DFT results

BaAs2V2O8 in R-3 by PBE+U => formation enthalpy -2.25 eV/atom
BaSrO20 in P422, +1% uniaxial strain along [110] by PBE+D3(BJ) => atomic volume 13.6 Å^3/atom
alpha-NaMnO₂ in C2/m by r2SCAN meta-GGA (remark: not the ground state) => total magnetic moment per atom 1.00 Bohr magnetons per atom
Y2InGaO6 in P-6m2, +2% biaxial strain in the (0001) plane, other dimensions held by DFT (PBEsol) => average nearest-neighbor distance 2.082 Å, shortest Ga–neighbor distance in the first coordination shell 1.860 Å, distance from gallium to the furthest atom in its first coordination sphere 2.114 Å
NbSe₂, sheet, biaxially strained in plane by +0.5% by PET-OMat-S (machine-learned potential) => lowest zone-center optical phonon frequency (negative if imaginary) 122.6 cm^-1
cubic Laves phase NaPt₂ by revPBE (remark: doubtful) => density of states within about 0.2 eV of the Fermi energy 0.415 states/eV per atom
beta-MoB₂ in R3̄m by PET-OMat-S (machine-learned potential) => atomic volume 9.2 Å^3/atom [experimental value: MoB2 (P6/mmm): volume = 8.14 Å³/atom (diffraction)]
tetragonal Ba₂PbSnO₆ in P4/mmm by DFT (PBEsol) (remark: doubtful) => density of states within about 0.2 eV of the Fermi energy 0.048 states/eV per atom
monoclinic Ag₂Cu₃InSn₂ in Pm by PET-MAD-S 1.6 (machine-learned potential) => B_0 80 GPa
tetragonal Ta₄Ag in I4/mmm by DFT (PBE) => density of states within about 0.2 eV of the Fermi energy 1.074 states/eV per atom
ZrPtS2Se2, sheet, +3% uniaxial strain in its plane, at right angles to a shortest lattice vector, other dimensions held by DFT (PBE) => average nearest-neighbor distance 2.495 Å, thickness between the outermost atoms 3.256 Å, shortest Zr–neighbor distance in the first coordination shell 2.512 Å, distance from zirconium to the furthest atom in its first coordination sphere 2.779 Å
trigonal HfSi₃C₂Ge₂ in P3m1 by rev-vdW-DF2 => a 3.166 Å, c-axis lattice parameter 14.25 Å, ρ 5.801 g/cm^3, average nearest-neighbor distance 2.081 Å
hexagonal MgCd₂S₃ in P6₃mc, at a pressure of 3 GPa by DFT (PBE) => atomic volume 23.9 Å^3/atom
L12 TiPd₃ by r2SCAN meta-GGA => mean magnitude of the group velocity on the Fermi surface 2.680 10⁵ m/s
TaMoB4 in P-6m2 by DFT (PBEsol) => calculated band gap 0.00 eV
4H-SiC, +0.8% (112̄0) biaxial strain by PBE+rVV10L => electron effective mass m* 0.35 m₀ [experimental value: unstrained SiC (4H, P63mc): electron mass = 0.36 m_e (300 K)]
SnSi11 in R3, +3% biaxial strain in the (0001) plane by DFT-LDA => a 6.888 Å, c-axis lattice parameter 18.98 Å, ρ 2.733 g/cm^3, average nearest-neighbor distance 2.383 Å, shortest Sn–neighbor distance in the first coordination shell 2.542 Å, distance from tin to the furthest atom in its first coordination sphere 2.578 Å
HfWTe8 in P422 by MACE-MPA-0 (machine-learned potential) (remark: without LO-TO splitting) => top zone-centre optical mode 150 cm^-1
tetragonal AgBiO₂ in P4mm by SevenNet-l3i5+D3(BJ) (machine-learned potential) (remark: without LO-TO splitting) => top zone-centre optical mode 390 cm^-1
trigonal W₄Se₇Te in P3m1, +2% (0001) biaxial strain by DFT (PBE) => calculated smallest valence-to-conduction band gap at the same k-point 0.930 eV
sinoite (Si₂N₂O) by DFT (PBE) => a 8.966 Å, b-axis lattice constant 5.548 Å, c-axis lattice parameter 4.896 Å, ρ 2.733 g/cm^3, average nearest-neighbor distance 1.677 Å, shortest O–neighbor distance in the first coordination shell 1.639 Å [experimental value: a = 8.843, b = 5.473, c = 4.835 Å (diffraction, on the paper's own axes), density = 2.8 g/cm³ (theoretical (fully dense) density)]
SnSi3 in P-4m2, +2% biaxial strain in the (110) plane by GW (G₀W₀@PBE) => calculated band gap 0.41 eV
trigonal CdCu₃O₄ in P3m1 by PET-OMat-S (machine-learned potential) => B_0 116 GPa
Sr2CaTi3O9 in Cmmm, +1% uniaxial strain along [010] by rigid-ion Morse (force field) => atomic volume 11.9 Å^3/atom